DFT (LDA) run on ZrAsBr, sheet finished: calculated lowest direct band-gap energy E_dir = 1.698 eV
r²SCAN+D4 run on tetragonal NaBr₂F in P4/mmm, at a pressure of 0.5 GPa finished: calculated lowest direct band-gap energy E_dir = 0.978 eV
PBE0@PBE run on orthorhombic indium selenide bromide in Pnma finished: calculated lowest direct band-gap energy E_dir = 2.648 eV
HSE06@PBE run on Y3AlO6 in R3 finished: calculated lowest direct band-gap energy E_dir = 6.479 eV
PBE0@PBE run on monoclinic WMoS₂Se₂ in Pm finished: calculated lowest direct band-gap energy E_dir = 2.418 eV [experimental value: WMoS2Se2 (alloy, P63/mmc): optical gap 1.74 eV (nanostructure, UV-Vis absorbance)]
HSE06@PBE run on HfZrO4 in P-4m2, +1.2% biaxial strain in the (001) plane finished: calculated lowest direct band-gap energy E_dir = 6.156 eV
HSE06@PBE run on CdZnCl₄, two-dimensional crystal, +1.2% in-plane biaxial strain finished: calculated lowest direct band-gap energy E_dir = 5.275 eV
DFT-PBEsol run on wurtzite ZnS in P63mc, -2% uniaxial strain along [11-20] finished: calculated lowest direct band-gap energy E_dir = 2.087 eV [experimental value: unstrained ZnS (2H, P63mc): band gap 3.91 eV (2 K, gap at Gamma)]